Computed values

Formula, Symmetry, Theory, Volume [Å^3/atom], experiment
Zr₆CoBi₂, "P-62m, No. 189", r2SCAN, 22.1, -
Ba₂La₂Mn₄O₁₁, "Cmmm, No. 65", r²SCAN+U, 12.9, -
PbSb2O6-type CaSb₂O₆, -, HSE06, 13.4, "volume 13.27 Å³/atom (294 K, diffraction)"
CaFe2O2S2, P21/c, r2SCAN, 18.1, -